Computed values

Within r2SCANh, V₂ScO₆ [No. 8] is found to have a heat of formation of -2.96 eV per atom.

Within r²SCAN, AlZnON [No. 26] is found to have a heat of formation of -1.70 eV per atom.

Experimentally, GaTe (C2/m) has a formation enthalpy of -78.8 kJ/mol (298 K, calorimetry). hexagonal gallium monotelluride [No. 194] was studied in r2SCAN+rVV10, where its heat of formation equals -0.41 eV per atom.

Within vdW-DF-cx, TiTaSe [P4/nmm] is found to have a heat of formation of -0.78 eV per atom.

Within r²SCAN, Au₂SrGeSe₄ [No. 23] is found to have a heat of formation of -0.74 eV per atom.

Within HSE06, chalcopyrite magnesium germanium diarsenide is found to have a heat of formation of -0.34 eV per atom.

Within r²SCAN, ZnHf₄C₂N [No. 194] is found to have a heat of formation of -1.10 eV per atom.

In experiments on RbReO4 (I41/a), the formation enthalpy is -1102.9 kJ/mol (298 K). scheelite-type rubidium perrhenate was studied in r²SCAN, where its heat of formation equals -2.05 eV per atom.

Within r²SCAN, Au₄Sr₃Si₄ [No. 71] is found to have a heat of formation of -0.63 eV per atom.

Measurements on MgTiO3 (R-3) find a formation enthalpy of -1572 kJ/mol (powder, 298 K, quoted from thermochemical tables). Within r2SCANh, geikielite (MgTiO3) [R-3] is found to have a heat of formation of -3.27 eV per atom.

Within r2SCAN+U, Ni₅O₆ [No. 12] is found to have a heat of formation of -1.08 eV per atom.

Within r²SCAN, SnIrLa₃ [No. 62] is found to have a heat of formation of -0.86 eV per atom.

MgYbGe [No. 62] was studied in r²SCAN, where its heat of formation equals -0.66 eV per atom.

FeLi₄SbTe₂O₁₂ [No. 1] was studied in r²SCAN, where its heat of formation equals -1.66 eV per atom.

Within rev-vdW-DF2, HfSe3 [P21/m] is found to have a heat of formation of -1.03 eV per atom.

When SnS (Pnma) is measured, the formation enthalpy is -100 kJ/mol (298 K). beta-stannous sulfide [No. 63] was studied in r2SCAN+rVV10, where its heat of formation equals -0.50 eV per atom.